DFT results

Q: What does r2SCAN+rVV10 give for tetragonal RhHg2 in P4/mmm?
A: The volume is 20.9 Å3/atom.
Experimentally, RhHg2 (P4/mmm) has a volume of 20.70 Å³/atom (diffraction).

Task: estimate the r²SCAN result for ZnThTeO6 in P312.
Answer: net spin moment 0.00 μB per atom

Q: What does r2SCAN+rVV10 give for tetragonal Na3In4Te8 in P422?
A: The calculated Eg is 0.00 eV.

Task: estimate the r²SCAN result for CuAu-type MgIn.
Answer: volume 22.7 Å3/atom
In the lab, MgIn (P4/mmm) shows a volume of 23.03 Å³/atom (diffraction).

Q: What does HSE06+D3 give for monoclinic ScZr2O5Br in P2_1/m?
A: The net spin moment is 0.00 μB per atom.

Task: estimate the r²SCAN result for trigonal Li5Pt3Sb3 in P3m1.
Answer: volumetric mass density 8.16 g/cm3, energy relative to competing phases 62 meV atom⁻¹, cohesive energy 3.62 eV atom⁻¹ and N(EF) 0.18 per eV per atom

Task: estimate the r²SCAN result for AgCuI2 in P4/nmm.
Answer: electron effective mass m* 0.28 m_e

Task: estimate the the learned potential PET-MAD, at its own relaxed structure and not DFT's result for cubic Li3PaO4 in Pm-3n.
Answer: relaxed volume (MLIP only) 9.94 Å3/atom, ML-potential formation energy at its own relaxed geometry -2.681 eV atom⁻¹ and energy above the hull after geometry optimization with a machine-learning force field alone 249 meV atom⁻¹

Task: estimate the r2SCAN+rVV10 result for monoclinic BiB3S6 in Cc.
Answer: volume 27.6 Å3/atom

Q: What does r²SCAN give for tetragonal LiLuF4?
A: The static εr is 7.6.

Q: What does HSE06 give for cubic AcAlO3 in Pm-3m?
A: The formation energy is -3.41 eV atom⁻¹.

Q: What does r2SCAN+rVV10 give for tetragonal Na2SnBi in P4/mmm?
A: The intermediate-to-maximum principal plasma frequency ratio is 1.

Task: estimate the r2SCAN+rVV10 result for monoclinic La2ReO5(CN) in Pm.
Answer: formation energy -2.15 eV atom⁻¹

Q: What does r2SCAN+rVV10 give for monoclinic Na2TeI2Cl4 in C2/m (remark: without LO-TO splitting)?
A: The top zone-centre optical mode is 257 cm⁻¹.

Task: estimate the r²SCAN result for hexagonal NaNbO2 in P6_3/mmc.
Answer: effective hole mass mh* along the direction of largest mass 1.41 m_e, vertical energy spacing from the valence band edge to the next band below 0.48 eV, minimum energy separation to the next conduction band for states near the CBM 0.04 eV, minimum energy spacing between the highest and second-highest valence bands near the band edge 0.23 eV, energy separation between the CBM and the opposite-spin conduction band edge 0.00 eV and splitting between the spin-up and spin-down valence band maxima 0.00 eV

Task: estimate the r2SCAN+rVV10 result for SrPr2Pt3 in Cmcm.
Answer: formation energy -1.05 eV atom⁻¹

Q: What does HSE06 give for InGa2Al2Sb5 in R3m?
A: The calculated direct gap Eg^dir is 0.61 eV.

Q: What does r²SCAN give for SnTe2 in P3m1?
A: The formation energy is -0.14 eV atom⁻¹.

Task: estimate the r²SCAN result for tetragonal LaRhSi3 in I4mm.
Answer: net spin moment 0.00 μB per atom

Task: estimate the PBE result for monoclinic LuO(OH) in P2_1/m.
Answer: net spin moment 0.00 μB per atom

Q: What does r²SCAN give for GeHSeF in P21?
A: The net spin moment is 0.00 μB per atom.

Q: What does HSE06 give for trigonal RbZn2ScS4 in P-3m1?
A: The calculated Eg is 2.86 eV.

Q: What does r²SCAN give for hexagonal HfTi in P-6m2?
A: The net spin moment is 0.00 μB per atom.

Q: What does r2SCAN, for the best-conducting or the mean polarisation give for Ru3AlC in Pm-3m?
A: The lowest plasmon energy for the most conductive or the average polarisation is 15.65 eV.